Within DFT-PBEsol, CaCdSn [P-62m, hexagonal] (compare: structure) is found to have a volume in PBEsol of 25.60 Å³ per atom and a formation energy in PBEsol of -0.546 eV per atom.
Within DFT-PBEsol, A15 Ta$_3$Sb (compare: elements) is found to have a volume in PBEsol of 17.98 Å³ per atom and a formation energy in PBEsol of -0.153 eV per atom. In experiments on Ta3Sb (Pm-3n), the volume is 18.24 Å³/atom (diffraction).
Within DFT-PBEsol, SrCu$_2$O$_2$ [I4$_1$/amd, tetragonal] (compare: mixture) is found to have a volume in PBEsol of 14.29 Å³ per atom and a formation energy in PBEsol of -1.399 eV per atom.
TaVH$_3$ [P4/nmm, tetragonal] (compare: mixture) was studied in DFT-PBEsol, where its volume in PBEsol equals 7.72 Å³ per atom and its formation energy in PBEsol equals -0.270 eV per atom.